First-principles data

At the r2SCAN level, Ga on the Al site (next to 6 Al, 3 Co, 4 Ir and 1 Pt) in Ir2Co2PtAl5 (P-1) (1 of 15 replaced) shows a unit cell dimension a of 4.050 Å, a b-axis length of 5.146 Å, a lattice constant c of 6.903 Å, an average distance from the dopant site to its 14 nearest neighbors of 2.740 Å and a change in cell volume per atom of 0.217 %.
According to r2SCAN, a neutral Mg-on-Sr antisite (next to 8 Mg, 5 Sr and 1 Y) in Sr3Mg4Y (P4/mmm) (relative to the pure elements, supercell of 32 atoms) has a defect formation energy of 0.4 eV.
At the LDA level, Fe on the Ir site (5-fold site) in Ir5Ge7 (I4mm) (1 of 15 replaced) shows a near-Fermi-level density of states (DOS, window half-width ≈ 0.4 eV) of 0.419 states/eV per atom.
According to PET-OMat-S (machine-learned potential), I substituting for Te (next to 3 Sb) in GeSb2Se2Te2 (Cm) (1 in 12) (remark: doubtful: it includes the strain energy of another functional's geometry) has an energy of substitution of 0.2 eV.
According to HSE06, a neutral missing As atom (site 2 of 3) in Ca2Pd3AuAs4 (P-4m2) (calculated in a cell of 40 atoms) has a near-Fermi-level density of states (DOS, window half-width ≈ 0.4 eV) of 0.345 states/eV per atom.
According to HSE06, a neutral missing Cu atom in CuNiIrS4 (Imma) (relative to the pure elements, supercell of 28 atoms) (remark: doubtful: it includes the strain energy of another functional's geometry) has a defect formation energy of 1.5 eV.
According to rVV10, a neutral Mo vacancy (site 2 of 3) in TiMo3Te8 (Pmm2) (24-atom cell) has a near-Fermi-level density of states (DOS, window half-width ≈ 0.4 eV) of 0.779 states/eV per atom.
According to HSE06, the (100) surface of ZrTiO4 (P-421m) (4.7 Å film) (remark: doubtful: it includes the strain energy of another functional's geometry) has a surface energy of 0.9 J m⁻².
At the HSE06 level, CaIrO3-type magnesium metagermanate(110) (slab thickness = 5.4 Å) shows an ionization energy of 7.1 eV.
At the HSE06 level, a neutral Hf-on-Ti antisite in MgHfTi2O7 (C2) (relative to the pure elements, supercell of 33 atoms) shows a defect formation energy of -0.3 eV.
According to PBEsol, Ir on the Os site in Li4OsH6 (R-3c) (1 of 4 replaced) has a theoretical max. energy gap near EF of 2.271 eV and a theoretical E_gap (HOMO-LUMO) of 0.000 eV.
At the sX-LDA level, Sn on the As site (site 2 of 2) in In4As3Sb (P-4m2) (1 of 12 replaced) (remark: doubtful) shows a total spin moment per cell of 3 μB.
At the GAM level, BaIrSbO6(11-20) (P312) (slab thickness = 10.6 Å) shows a max. atomic spin moment ms of 0.680 μB.
According to PBEsol+SOC, NaCl-type neptunium monosulfide(110) (slab thickness = 9.6 Å) has an electron work function of 2.8 eV.
At the PBEsol level, TaW5(110) (C2/m) (slab thickness = 6.0 Å) shows an electron work function of 4.3 eV.
According to vdW-DF-C09, a neutral missing Se atom (next to 3 Cu and 1 Hf) in Cu2HfSe3 (P2_1/m) (calculated in a cell of 24 atoms) has a theoretical max. energy gap near EF of 0.647 eV and a theoretical E_gap (HOMO-LUMO) of 0.647 eV.
At the r2SCAN level, YCu3Ga2(10-10) (P6_3/mmc) (slab thickness = 10.6 Å) shows a surface energy of 1.7 J m⁻².
According to HSE06, Ir substituting for Ta in Ta2O5 (Cmmm) (1 in 8) (remark: doubtful: differences from other cells or methods may come from unequal k-meshes, smearings or other settings) has a max. atomic spin moment ms of 0.895 μB.
According to PET-OMAD-S+D3(BJ) (machine-learned potential), In2AlGa5Te4S4 (Cm) has an E_form of -0.4 eV/atom.
According to PET-OMAD-S (machine-learned potential), In5CP2N2 (C2/m) (remark: doubtful: the cell and its end members may not have kept one structure) has a ΔE_mix vs. I4/m In5CN4 and I4/m In5CP4 of 118.1 meV per atom.
At the HSE06 level, PbSn4S5(100) (I4) (slab thickness = 4.6 Å) shows an electron affinity χ of 3.8 eV.
According to MACE-MPA-0 (machine-learned potential), V4NiPd2 (Cmmm) has a mean atomic volume of 14 Å^3/atom.
At the HSE06 level, ScPd2Sn(10-10) (P6_3/mmc) (slab thickness = 3.9 Å) shows a theoretical E_gap of 0.0 eV. In experiments on bulk ScPd2Sn (Fm-3m), the band gap is 0 eV (a metal, no gap).
At the HSE06 level, a neutral missing S atom (site 5 of 6) in a sheet of Sb3AsS6 (calculated in a cell of 40 atoms) (remark: doubtful) shows an electron affinity χ of 4.3 eV.